PET-OMat-S (machine-learned potential) predicts that SnGe4Si7 (space group P3m1) (+1.5% biaxial strain in the (0001) plane) has an energy relative to the unstrained cell of 5.015 meV/atom and a mean in-plane stress, positive in tension of 2.310 GPa.

MACE-MPA-0 (machine-learned potential) gives cerium nitride (space group Fm3̄m) (-1% isotropic strain within the (111) plane) a volume of 15.9 Å³/atom. Experimentally, unstrained CeN (Fm-3m) has a volume of 15.73 Å³/atom (diffraction).

r²SCAN gives UAuSb₂ (space group P4/nmm) (+1% isotropic strain within the (001) plane) a net moment of 0.02 μB/atom. In experiments on unstrained UAuSb2 (P4/nmm), the saturation moment per atom is 0.2 μB (1.9 K, spontaneous magnetization).

PET-OMat-S (machine-learned potential) predicts that La2Rh4FeSb3 (space group P-4m2) (on the lattice of La2Rh4FeAs3) has a bulk modulus of 204 GPa.

MACE-MPA-0 (machine-learned potential) predicts that Sr₂PdAuIn₄ (space group Amm2) (remark: without LO-TO splitting) has a top optical phonon of 126 cm-1.

r²SCAN gives V₄CrS₄ (space group I4/m) an energy of formation of -0.92 eV/atom.

MS2 predicts that As₂PTe₃ (space group P3̄m1) (remark: doubtful: it includes the strain energy of another functional's geometry) has an energy of formation of 0.10 eV/atom.

MACE-MPA-0 (machine-learned potential) gives NiSiP₂ (space group P4̄m2) (+1% isotropic strain within the (001) plane) a volume of 17.0 Å³/atom.

r²SCAN predicts that W₅MoN₆ (space group P3m1) (+2% isotropic strain within the (0001) plane) has a lattice constant a of 2.964 Å, a lattice constant c of 18.90 Å, a density of 12.69 g/cm³, a mean distance to the nearest neighbour of 1.979 Å, a shortest distance from N to its first shell of neighbours of 1.961 Å and a longest distance from N to its first shell of neighbours of 2.082 Å.

HSE gives In4AlP4As (space group R3m) a computed band gap of 1.30 eV.

HSE gives MgLaAgSi₂ (space group I4̄m2) a volume of 20.3 Å³/atom.

HSE predicts that HfVO₄ (space group C2/m) (+1.6% isotropic strain within the (001) plane) has a lattice constant a of 12.86 Å, a lattice constant b of 3.915 Å, a lattice constant c of 6.566 Å, a density of 6.177 g/cm³, a mean distance to the nearest neighbour of 1.892 Å and a shortest distance from V to its first shell of neighbours of 1.661 Å.

GGA-PBEsol gives TiW₂Al₂ (space group P4/mbm) an energy of formation of -0.03 eV/atom.

HSE predicts that CrAl₃ (space group I4/mmm) (+1% strain applied along the [001] axis) (remark: not the ground state) has a density of states within about 0.2 eV of the Fermi level of 0.232 states/eV per atom, a spin polarisation near the Fermi level of -26.81 % and a largest spin moment on one atom of 3.145 μB.

rVV10 gives MnTaMoIr (space group P4/nmm) a net moment of 0.73 μB/atom.

r²SCAN predicts that TaRh₃Co₃Al (space group Amm2) has a volume of 12.8 Å³/atom.

TPSS gives TiIr (space group P4/mmm) (-0.8% uniaxial strain along [001]) (remark: doubtful) an energy relative to the unstrained cell of 1.121 meV/atom.

mBEEF predicts that Co₅Au (space group Cmmm) has a net moment of 1.52 μB/atom.

HSE06+D3 gives n-butane (C₄H₁₀) (-3.6% isotropic strain within the (001) plane) a computed smallest direct gap of 8.508 eV.

GGA-PBEsol gives C49 zirconium disilicide ([100] axis strained by +2.25%, remaining dimensions unchanged) a computed band gap of 0.00 eV. Experimentally, unstrained ZrSi2 (Cmcm) has a band gap of 0 eV (metallic, no gap).

optB88-vdW gives Zr₂GaB (space group R3̄m) (-0.5% isotropic strain within the (112̄0) plane) a density of states within about 0.2 eV of the Fermi level of 0.483 states/eV per atom and a mean Fermi velocity of 4.510 10⁵ m/s.

SevenNet-l3i5 (machine-learned potential) predicts that VMoNi₈ (space group Pmmm) has a bulk modulus of 220 GPa.

r²SCAN gives Sr4CaO5 (space group I4/m) a bulk modulus of 97 GPa.

LDA gives Al6TeO12 (space group R-3) (remark: doubtful: it includes the strain energy of another functional's geometry) an energy of formation of -2.89 eV/atom.

optB86b-vdW gives C₁₀H₂CuF₁₂O₄ (space group P1̄) (pressure: 2 GPa) a largest spin moment on one atom of 0.564 μB.

r2SCAN+rVV10 gives H₄PdO₂I₂ (space group Pmna) (pressure: 2.5 GPa) a lattice constant a of 8.500 Å, a lattice constant b of 4.219 Å, a lattice constant c of 7.698 Å, a density of 4.767 g/cm³ and a mean distance to the nearest neighbour of 1.406 Å.

GGA-PBEsol predicts that tetragonal zinc orthotitanate (+1.5% biaxial (001) strain at constant perpendicular cell length) (remark: doubtful) has a hole mass (harmonic mean over directions) of 2.061 m_e.

r²SCAN predicts that Cd₂Mn₂SSe₃ (space group P1) (+1.2% strain applied along the [001] axis) has a volume of 26.2 Å³/atom.

GGA-PBEsol gives Hg₂TlAlCl₄ (space group Cm) a bulk modulus of 9 GPa.

GGA-PBEsol predicts that Ti₅Ru₃ (space group Im3̄m) has a density of states within about 0.2 eV of the Fermi level of 1.104 states/eV per atom, a spin polarisation near the Fermi level of -2.07 %, a shear modulus (Hill average) of 69.73 GPa, a Young's modulus (Hill average) of 187.1 GPa, an elastic constant C11 of 333.1 GPa and an elastic constant C12 of 128.2 GPa.

r²SCAN predicts that La₃Au₂ (space group P4/mbm) has a volume of 29.3 Å³/atom.

GGA-PBEsol predicts that Mg₃HfTi₂Pt₆ (space group Cmmm) has a density of states within about 0.4 eV of the Fermi level of 0.545 states/eV per atom, a spin polarisation near the Fermi level of 4.70 % and a largest spin moment on one atom of 0.443 μB.